Simulation summary

DFT-PBEsol predicts that the (10-10) surface of Co3Ni3Cu (space group P63/m) (11.3 Å film) has a density of states within about 0.2 eV of the Fermi level of 1.179 states/eV per atom, a spin polarisation near the Fermi level of -69.84 % and a largest spin moment on one atom of 1.900 μB. DFT (LDA) predicts that monoclinic Li4Si2SeS5 (space group Cm) has a mean electron effective mass of 0.53 m_e. r2SCAN+D3(BJ)-ATM gives a vanadium dopant on a Sn site in triclinic SnAg2SrS3Se (space group P1) (1 in every 4 substituted) (remark: doubtful: it includes the strain energy of another functional's geometry) a substitution energy of -0.96 eV. N12 predicts that a Sb dopant on a Ge site in orthorhombic Cu2GeS2Se (space group Imm2) (1 in every 5 substituted) has a density of states within about 0.4 eV of the Fermi level of 0.253 states/eV per atom. HSEsol+SOC gives the (110) surface of monoclinic AuLa2P2O (space group C2/m) (11.9 Å thick film) an electron affinity of 2.30 eV. DFT-PBEsol predicts that triclinic KCN6O2 (space group P-1) (remark: doubtful) has a hole mass (harmonic mean over directions) of 2.774 m_e. DFT (r2SCAN) predicts that a Mn dopant on a Cr site (9-fold site) in tetragonal Cr2As (space group P4/nmm) (1 in every 16 substituted) (remark: doubtful: the result may have an error that comes from the set-up or the analysis) has a net spin moment of the cell of 0.723 μB. vdW-DF3-opt1 predicts that the (11-20) surface of rhombohedral HfZnN2 (space group R-3m) (9.9 Å thick film) has an electron affinity of 3.02 eV. DFT-PBEsol predicts that the (010) surface of monoclinic SnGe2SeTe2 (space group Cm) (6.3 Å thick film) has a mean distance to the nearest neighbour of 2.675 Å, a distance between the film's outermost nuclei of 4.087 Å and a shortest distance between two atoms of 2.380 Å. DFT-PBEsol gives a neutral Zn vacancy (site 2 of 2) in tetragonal GaZn3Ag12 (space group P4/mmm) (calculated in a cell of 32 atoms) a density of states within about 0.4 eV of the Fermi level of 0.271 states/eV per atom. HSE12s gives the (10-10) surface of rhombohedral GdBaO3 (space group R-3c) (5.3 Å thick film) a computed band gap of 2.04 eV. PET-OMat-S (machine-learned potential) gives cubic Al3MnY (space group Pm-3m) a longitudinal speed of sound in a polycrystal of 5.910 km/s, a transverse speed of sound in a polycrystal of 3.304 km/s and an elastic Debye temperature of 411.7 K. PET-MAD-S 1.6 (machine-learned potential) gives monoclinic AlNb2MoC3 (space group Cm) a volume of 11.6 Å³/atom. DFT (r2SCAN) predicts that a N dopant on a S site in trigonal plutonium(III) oxysulfide (space group P-3m1) (1 in every 6 substituted) (remark: doubtful: it includes the strain energy of another functional's geometry) has a substitution energy of 2.12 eV. HSE06+D3 gives rhombohedral magnesium iodide (space group R-3m) a volume of 35.3 Å³/atom. Experimentally, MgI2 (P-3m1) has a volume of 34.18 Å³/atom (150 K, diffraction). hybrid DFT (HSE06) predicts that monoclinic Al6Zr5Hf (space group C2/m) (middle dopant–dopant configuration) (remark: doubtful: it includes the strain energy of another functional's geometry) has an interaction energy of the pair (negative for attraction) of -0.003 eV.